First-principles data

Sc4AsSbBi2 (space group P2/m, no. 10)
functional: PET-MAD-S 1.6 (machine-learned potential)
mean atomic volume: 25.0 Å³/atom

In4NAs3 (space group R3m, no. 160)
functional: r2SCAN+D4
mean atomic volume: 24.8 Å³/atom

Sr2YScAg4Zn2 (space group C222)
functional: DFT-PBEsol
mean atomic volume: 23.7 Å³/atom

WNi3MgZn (space group I4/mmm, no. 139)
functional: DFT-HSE06
mean atomic volume: 12.7 Å³/atom

BaPbZr2O6 (space group Imm2, no. 44)
functional: MACE-MPA-0+D3(BJ) (machine-learned potential)
mean atomic volume: 14.8 Å³/atom

Cs2KZrOH5 (space group I4mm), +1% uniaxial strain along [100]
functional: DFT-PBEsol
mean atomic volume: 20.1 Å³/atom

Li2CdSnBr6 (space group R3, no. 146), +0.75% biaxial strain in the (10-10) plane
functional: DFT-HSE06
mean atomic volume: 28.1 Å³/atom

Mg3TiIr4 (space group P4/mmm, no. 123)
functional: LAK
mean atomic volume: 14.9 Å³/atom

Y6LuScO2 (space group Fm-3m, no. 225)
functional: MACE-MPA-0 (machine-learned potential)
mean atomic volume: 23.9 Å³/atom

CaPdGa2Pb (space group I4mm, no. 107)
functional: PET-OMat-S (machine-learned potential)
mean atomic volume: 22.9 Å³/atom

γ-TiCu (space group P4/nmm), +2.4% biaxial strain in the (100) plane
functional: DFT (LDA)
mean atomic volume: 13.5 Å³/atom
experiment: unstrained TiCu (P4/nmm): volume = 14.22 Å³/atom (diffraction)

Ta2AsP (space group Cm, no. 8)
functional: r2SCANh
mean atomic volume: 16.4 Å³/atom